Calculated properties

trigonal RuRhCo₈ [P3m1, trigonal] was studied in MACE-MPA-0 (machine-learned potential), where its K0 equals 209 GPa.

tetragonal MgSn₃O₄ [P4mm, tetragonal] was studied in DFT-LDA, where its directionally averaged hole effective mass (harmonic mean) equals 1.060 m_0.

trigonal ZrSnSe₃Te [P3m1, trigonal] was studied in r2SCAN+rVV10 (remark: doubtful: it includes the strain energy of another functional's geometry), where its ΔEf equals -0.9 eV/atom.

Within HSE06 hybrid DFT, an ultrathin sheet of ZrSe₂ is found to have an E_vac − E_CBM of 4.9 eV.

Within CHGNet 0.3.0 (machine-learned potential), ZrTi3O8 [Cm] (at 20 GPa) is found to have a V/N of 11 Å3/atom.

hexagonal BaLi₂ [P6/mmm, hexagonal] was studied in PET-OMat-S (machine-learned potential) (remark: without LO-TO splitting), where its highest Γ-point phonon frequency equals 265 cm⁻¹.

Within Stillinger-Weber (force field), trigonal CdHgTe₂ [P3m1, trigonal] (+1% biaxial strain in the (0001) plane) (remark: without LO-TO splitting) is found to have a highest Γ-point phonon frequency of 196 cm⁻¹.

trigonal Se was studied in HSE06 hybrid DFT, where its calculated energy band gap equals 1.6 eV. As measured, Se (P3221) has a band gap of 1.8 eV (0 K).

Within DFT (PBE), tetragonal Fe₅Co₄Pd [P4/mmm, tetragonal] (+2% biaxial strain in the (001) plane) is found to have a V/N of 12 Å3/atom.

Within DFT (PBE), Na3CaBiSe4 [P-43m] is found to have a V/N of 33 Å3/atom.

moissanite-6H (SiC) (started as P63mc (form 2)) was studied in PET-OMAD-S (machine-learned potential), where its V/N equals 10 Å3/atom. In experiments on it, the volume is 10.36 Å³/atom (6-layer polytype, diffraction).

orthorhombic EuRhGa [Pnma, orthorhombic] was studied in PBE+U, where its a-axis length equals 7.600 Å, its b equals 4.593 Å and its c equals 7.267 Å.

Within r2SCAN meta-GGA, β-Ge3N4 [P63/m] is found to have a static dielectric constant κ of 9. Measurements on Ge3N4 (phase not stated) find a static permittivity of 6.5 (film).

Within DFT-LDA, C54 TiSi₂ [Fddd, orthorhombic] (+2.25% biaxial strain in the (001) plane) is found to have a calculated energy band gap of 0.0 eV. Experiment gives unstrained TiSi2 (Fddd) a band gap of 0 eV (a metal, no gap).

SiO2 [P6222] was studied in DFT (PBEsol), where its V/N equals 14 Å3/atom. Experiment gives it a volume of 13.23 Å³/atom (diffraction).

rhombohedral Al4C3 [R-3m] (-1.5% biaxial strain in the (0001) plane) was studied in r2SCAN meta-GGA, where its elastic strain energy equals 7.752 meV atom⁻¹ and its ⟨σ∥⟩ (tension positive) equals -7.323 GPa.

cinnabar-type HgTe (+1.5% biaxial strain in the (0001) plane) was studied in r2SCAN meta-GGA, where its elastic strain energy equals 0.961 meV atom⁻¹ and its ⟨σ∥⟩ (tension positive) equals 0.294 GPa.

layered Li2MnO3 [C2/m] (+3% biaxial strain in the (001) plane, other dimensions held) was studied in vdW-DF, where its calculated energy band gap equals 1.9 eV. As measured, unstrained Li2MnO3 (C2/m) has an optical gap of 2.03 eV (roughly, at an unstated temperature, from the optical absorption edge).

Within DFT (PBE), Sc3TiN4 [Pm-3m] (-1.5% biaxial strain in the (110) plane) is found to have a ρ of 4.624 g/cc, a mean NN distance of 2.188 Å, a distance from scandium to the closest atom in its first coordination shell of 2.188 Å, a maximum first-shell bond length around scandium of 2.213 Å and an out-of-plane strain normal to (110) of 0.753 %.

Within rVV10, tetragonal PbZrO₃ [P4mm, tetragonal] is found to have a calculated energy band gap of 2.2 eV.

tetragonal Co₃Pt₃PdZn [P4mm, tetragonal] was studied in DFT (PBEsol), where its V/N equals 13 Å3/atom.

Within PET-MAD-S 1.6 (machine-learned potential), monoclinic SnSi₃Ge₄ [Cm, monoclinic] is found to have a ΔEf of 0.1 eV/atom.

Within DFT (PBEsol), tetragonal AgIn [P4/mmm, tetragonal] (+0.5% biaxial strain in the (100) plane) is found to have a lowest q = 0 optical phonon frequency ν_opt (minus sign if imaginary) of 75.65 cm⁻¹.

An ultrathin sheet of WSSe (+1% biaxial strain in its plane) was studied in DFT (PBE) (remark: doubtful), where its E_vac − E_CBM equals 3.5 eV.